Compound & Space group & System & Functional & Remark & Result & observed \\
\hline
Mg2LaBiO6 & R3, rhombohedral & R3 ordering, 25% unlike pairs & MACE-MPA-0 (machine-learned potential) & - & energy relative to the R3 ordering with 100% unlike pairs 48.69 meV per atom & - \\
rhombohedral Ba2BiTaO6 & - & - & v2-sregTM & doubtful & hole effective mass (harmonic mean over directions) 0.417 mₑ & - \\
TaCo7 & Fm-3m, cubic & - & EAM (force field) & without LO-TO splitting & highest-frequency Γ mode without LO–TO splitting 308 cm⁻¹ & - \\
MnAl2 & P4/mmm, tetragonal & - & r2SCAN & doubtful & enthalpy of formation -0.16 eV per atom & - \\
Hf3Sn & Cmcm, orthorhombic & - & HSE06 & doubtful: it includes the strain energy of another functional's geometry & enthalpy of formation -0.25 eV per atom & - \\
CoNi2In4 & R-3m, rhombohedral & - & r2SCAN & - & enthalpy of formation 0.00 eV per atom & - \\
ZrV3S5Te3 & P3m1, trigonal & lattice parameters set to ZrMo3S5Te3 values & HSE06+D3(BJ) & - & mean density of states in a window of roughly ±0.4 eV centred on EF 0.193 states/eV per atom; spin polarization around the Fermi energy 41.55 %; maximum local spin moment 1.359 Bohr magnetons & - \\
PdAgBr6 & C2/m & +0.5% biaxial strain in the (001) plane & rev-vdW-DF2 & - & mean atomic volume 28.4 Å³/atom & - \\
Ag3Al5 & Pmmm, orthorhombic & - & PBEsol & - & mean density of states in a window of roughly ±0.2 eV centred on EF 0.354 states/eV per atom & - \\
RuO4 & C2/c, monoclinic & at 2 GPa & r2SCAN+D3(BJ) & - & calculated VBM–CBM gap 2.44 eV & - \\
Ba3Fe2GeO9 & P-3m1, trigonal & lattice parameters set to Ba3Fe2SnO9 values & PBEsol+DMFT & - & max. long-lived d moment (PM state) 3.961 Bohr magnetons; largest instantaneous d-shell moment m_inst 4.099 Bohr magnetons & - \\
C9H6FeO8 & P-1, triclinic & at 1.5 GPa & r2SCAN+rVV10 & - & mean atomic volume 10.2 Å³/atom & C9H6FeO8 (P-1) at ambient pressure: volume 11.81 Å³/atom (100 K, diffraction) \\
SiSSe & P2_1/c, monoclinic & [001] axis strained uniaxially by -1% & PET-OMAD-S+D3(BJ) (machine-learned potential) & - & E_strain 0.479 meV per atom; uniaxial stress (tension positive) -0.654 GPa & - \\
Ba3Nb2SnO9 & P-3m1, trigonal & (10-10) in-plane biaxial strain of +2%, no out-of-plane cell relaxation & r2SCAN & - & mean density of states in a window of roughly ±0.4 eV centred on EF 0.303 states/eV per atom; E_strain 12.76 meV per atom; ⟨σ∥⟩ (tension positive) 7.333 GPa & - \\
ScGaWO6 & P-31c, trigonal & - & PBEsol & - & Hill-averaged shear modulus GH 80.47 GPa; E_VRH 209.7 GPa; elastic tensor component C11 323.4 GPa; elastic tensor component C12 155.1 GPa; elastic tensor component C13 118.1 GPa & - \\
Co6PtNi & C2/m & - & PBEsol+DMFT & - & max. long-lived d moment (PM state) 0.906 Bohr magnetons; largest instantaneous d-shell moment m_inst 1.657 Bohr magnetons; quasiparticle mass renormalization 2.360 & - \\
InGaAlSb3 & Cm, monoclinic & +3% strain along [001], no Poisson relaxation & TPSSh & - & calculated VBM–CBM gap 0.67 eV & - \\
CoPt2Ni8 & C2/m & -1% biaxial strain in the (010) plane & HSE06 & - & calculated VBM–CBM gap 0.00 eV & - \\
BiSbO2Se & Cmmm & -0.75% biaxial strain in the (001) plane & MACE-MPA-0 (machine-learned potential) & - & mean atomic volume 18.1 Å³/atom & - \\
NpMn2Si2 & P4/mmm & - & r2SCAN & - & mean density of states in a window of roughly ±0.4 eV centred on EF 0.785 states/eV per atom; spin polarization around the Fermi energy -9.12 %; maximum local spin moment 3.546 Bohr magnetons & - \\
B4BiAsSb2 & Amm2, orthorhombic & - & r2SCAN & - & mean atomic volume 17.6 Å³/atom & - \\
ordered CuCNTe0.5Se0.5 & P3m1, trigonal & - & LAK & doubtful: it includes the strain energy of another functional's geometry & enthalpy of formation 0.21 eV per atom & - \\
ZrGe2Si3N8 & Cc, monoclinic & - & r2SCAN & without LO-TO splitting & highest-frequency Γ mode without LO–TO splitting 1024 cm⁻¹ & - \\
CuInTe2 & I-42d, tetragonal & - & mBEEF & - & calculated lowest direct band-gap energy E_dir 0.325 eV & band gap 0.95 eV \\